Computed values

According to DFT (PBEsol), AlYN2 (space group P4/mmm, No. 123) (lattice fixed to that of ScAlN2) (remark: without LO-TO splitting) has a highest optical phonon frequency at Γ of 776 cm-1.
According to DFT (LDA), Ta2N (space group P-3m1, No. 164) (remark: without LO-TO splitting) has a highest optical phonon frequency at Γ of 586 cm-1.
At the DFT (PBE) level, rocksalt NaF (+1% strain applied along the [110] axis) (remark: without LO-TO splitting) shows a highest optical phonon frequency at Γ of 230 cm-1. In experiments on unstrained NaF (Fm-3m), the highest zone-centre phonon is 250.5 cm⁻¹.
According to PBE+D3(BJ), Sn2S3Se (space group P3m1) (at 1.5 GPa) (remark: without LO-TO splitting) has a highest optical phonon frequency at Γ of 339 cm-1.
According to SevenNet-0 (machine-learned potential), NiFeLi2O4 (space group I-4m2, No. 119) (remark: without LO-TO splitting) has a highest optical phonon frequency at Γ of 405 cm-1.
According to PET-OMat-S (machine-learned potential), AlHf (space group P-6m2, No. 187) (remark: without LO-TO splitting) has a highest optical phonon frequency at Γ of 302 cm-1.
According to DFT (PBEsol), WPt (space group P4/nmm) (remark: without LO-TO splitting) has a highest optical phonon frequency at Γ of 220 cm-1.
According to DFT (LDA), TaSi3Ge4 (space group P-43m, No. 215) (remark: without LO-TO splitting) has a highest optical phonon frequency at Γ of 363 cm-1.